DFT results

Compound	Symmetry	Case	Method	Remark	Result	experiment
hexagonal LaCl$_{3}$	-	+1.2% biaxial strain in the (0001) plane	GGA-PBE	without LO-TO splitting	top optical phonon 237 cm-1	unstrained LaCl3 (P63/m): highest zone-centre phonon = 217 cm⁻¹ (Raman scattering)
Cu3Te2Se	P-6m2	-	GGA-PBE	doubtful: it includes the strain energy of another functional's geometry	energy of formation 0.02 eV/atom	-
hcp Sc	P6$_{3}$/mmc	+0.75% biaxial strain in the (10-10) plane	GGA-PBEsol	-	density of states within about 0.2 eV of the Fermi level 1.959 states/eV per atom; mean Fermi velocity 2.383 10⁵ m/s; energy relative to the unstrained cell 1.084 meV/atom; mean in-plane stress, positive in tension 0.837 GPa	-
W$_{2}$NbS$_{6}$	-	isolated sheet, -2.4% uniaxial strain along a shortest lattice vector	GGA-PBE	-	work function 5.79 eV	-